First-principles data

* tetragonal In2GaSb3 (I-4m2, No. 119): MS2 theoretical VBM–CBM gap 0.00 eV
* rhombohedral TiNb2Si2C5 (R3m, No. 160): PBEsol theoretical VBM–CBM gap 0.00 eV
* rhombohedral Sr2BiSbO6 (R-3, No. 148), at 2 GPa: GW (G₀W₀@HSE06) theoretical VBM–CBM gap 3.99 eV
* monoclinic K2Li4LaAcAs4 (C2/m, No. 12), +0.5% biaxial strain in the (001) plane: TASK theoretical VBM–CBM gap 1.95 eV
* trigonal B3N2As (P3m1, No. 156): HISS theoretical VBM–CBM gap 0.00 eV
* monoclinic BiIn2SbTe6 (Pm, No. 6), -3% biaxial strain in the (001) plane: LDA theoretical VBM–CBM gap 0.00 eV
* fergusonite LaNbO4 (C2/c), +0.8% uniaxial strain along [001]: HSE06 theoretical VBM–CBM gap 5.44 eV; vs expt.: LaNbO4 (C2/c): optical gap = 4.35 eV (from a fit that allows for excitons, at an unstated temperature, by diffuse reflectance, on a powder)
* CaAl2P2 (R-3m), on the lattice of CaAl2As2: HSE06 theoretical VBM–CBM gap 0.87 eV
* matlockite-type bismuth oxybromide: HSE06+D3(BJ) theoretical VBM–CBM gap 3.02 eV; vs expt.: band gap = 2.77 eV
* chalcopyrite silver gallium telluride: PBEsol theoretical VBM–CBM gap 0.27 eV; vs expt.: band gap = 1.32 eV (chalcopyrite, 298 K, direct)
* rhombohedral Bi4SeTe5 (R-3m, No. 166), +1.6% uniaxial strain along [1-100]: r2SCAN+rVV10 theoretical VBM–CBM gap 0.46 eV
* rhombohedral cobalt (R-3m, No. 166): r2SCAN+SOC theoretical VBM–CBM gap 0.00 eV; vs expt.: Co (P63/mmc): band gap = 0 eV (a metal, no gap)